First-principles data

According to r²SCAN, orthorhombic SrPdNiZn5 [Imm2] has a ρ of 6.780 g/cm^3, an avg. NN distance rNN of 2.522 angstrom, a unit-cell edge length a of 4.007 angstrom, a lattice parameter b of 7.253 angstrom, a c of 9.769 angstrom and a mean first-shell distance ⟨R⟩ for the Zn site of 2.655 angstrom.
In the lab, Au3Cu (Pm-3m) shows a band gap of 0 eV (ordered L1_2, metallic, no gap). At the HSE level, L12-ordered Au3Cu shows a computed band-gap energy of 0.00 eV.
At the PET-OMAD-S (machine-learned potential) level, tetragonal CsCuBr2I [I4/mmm] (remark: without LO-TO splitting) shows an ω_max(Γ) of 264 cm-1.
At the EAM (force field) level, tetragonal Ni3Pt4Cu [P4/mmm] (+2% [001] uniaxial strain) shows a volume of 12.7 Å^3/atom.
According to MACE-MPA-0 (machine-learned potential), orthorhombic In7P3As3Sb [Imm2] has an E_f of -0.21 eV/atom.
At the DFT-LDA level, trigonal Fe2Ni [P-3m1] (-1% biaxial strain parallel to (11-20)) shows a density of states N(E) averaged over approximately EF ± 0.2 eV of 1.600 states/eV per atom, a ⟨vF⟩ of 2.394 10⁵ m/s, a spin polarisation of the electronic states near the Fermi level of -19.06 % and a largest on-site spin moment of 2.083 μ_B.
According to r²SCAN+D3(BJ), rhombohedral Sr3Bi2Se6 [R-3m] (-2.4% [1-100] uniaxial strain) has a harmonic average of the effective mass of holes over crystal directions of 0.688 m0, an E(ε) − E(0) of 3.390 meV atom⁻¹ and a uniaxial normal stress (compression negative) of -1.467 GPa.
According to r²SCAN, monoclinic RbKAgP [P21/m] (remark: doubtful) has a harmonic average of the effective mass of holes over crystal directions of 2.727 m0.
According to r²SCAN+D3(BJ), orthorhombic C2N2Te [Cmce] has a volume of 21.8 Å^3/atom.
At the GGA-PBEsol level, trigonal Hf3TiBi2As2 [P3m1] shows a density of states N(E) averaged over approximately EF ± 0.4 eV of 0.353 states/eV per atom.
According to r²SCAN, CrB-type NbB [Cmcm] (+1.5% biaxial strain in the (001) plane) has a reflectivity at 589 nm of 52.39 %, a n at 589 nm of 3.187, a 589 nm extinction coefficient of 3.041, a n at 193 nm of 1.899 and a 193 nm extinction coefficient of 2.241.
According to SevenNet-0 (machine-learned potential), In2Al3N3P2 [R3m] (remark: doubtful: it relaxed to a cell whose proportions differ from the given one's by over 8%) has a second-order elastic constant C44 of 16.97 GPa, a VRH Poisson's ratio of 0.379, an empirical-model Hv of 3.214 GPa, a longitudinal sound speed in the polycrystalline material of 5.016 km/s, a speed of sound (shear waves, polycrystal) of 2.214 km/s and a Debye temperature ΘD from the average sound velocity of 296.2 K.
Measurements on unstrained Cu2ZnSiS4 (Pmn21) find a volume of 18.26 Å³/atom (296 K, diffraction). According to GGA-PBEsol, wurtzite-kesterite Cu2ZnSiS4 (-1.5% biaxial strain parallel to (001)) has a volume of 17.3 Å^3/atom.
According to GGA-PBEsol, InAl3SbAs3 [P3m1] has a second-order elastic constant C33 of 126.9 GPa, a second-order elastic constant C44 of 25.43 GPa, a VRH Poisson's ratio of 0.283, an empirical-model Hv of 4.734 GPa, a longitudinal sound speed in the polycrystalline material of 4.868 km/s and a speed of sound (shear waves, polycrystal) of 2.678 km/s.
At the HSE level, tetragonal Ta2Al3 [I4/mmm] shows a density of states N(E) averaged over approximately EF ± 0.2 eV of 0.581 states/eV per atom.
At the r²SCAN0 level, double perovskite Sr2AlTaO6 [Fm-3m] (+1% biaxial strain parallel to (110)) shows an E_onset (α = 10 μm⁻¹) of 6.846 eV, a reflectivity at 589 nm of 9.975 %, a n at 589 nm of 1.923, a 589 nm extinction coefficient of 0.000, a n at 193 nm of 2.427 and a 193 nm extinction coefficient of 0.021.
At the r²SCAN level, tetragonal Rb2NiF5 [P4/mmm] (↑↓↑↓ spin stacking of (110) planes) shows a magnetic moment per atom of 0.00 Bohr magnetons per atom.
At the DFT-LDA level, monoclinic K2AlInSb2 [Cm] shows a volume of 32.1 Å^3/atom.
According to HSE, triclinic LuSeO3F [P-1] (remark: doubtful) has a computed band-gap energy of 5.54 eV.
At the M06-2X level, CuZn2GaTe4 [I-42m] shows a computed min. direct gap of 4.406 eV.
At the GGA-PBEsol level, MgHgSe2 [P1] shows a volume of 27.5 Å^3/atom.
According to GGA-PBEsol, orthorhombic TiAlSe3 [Pnma] has a density of states N(E) averaged over approximately EF ± 0.4 eV of 0.559 states/eV per atom, a spin polarisation of the electronic states near the Fermi level of 78.77 % and a largest on-site spin moment of 0.843 μ_B.
At the OFR2 level, hexagonal LuZnGe [P63/mmc] (remark: doubtful: it relaxed to a cell whose proportions differ from the given one's by over 8%) shows a volume of 18.6 Å^3/atom.
At the PET-OMAD-S (machine-learned potential) level, tetragonal Ta3MoC4 [I4/mmm] shows an E_f of -0.49 eV/atom.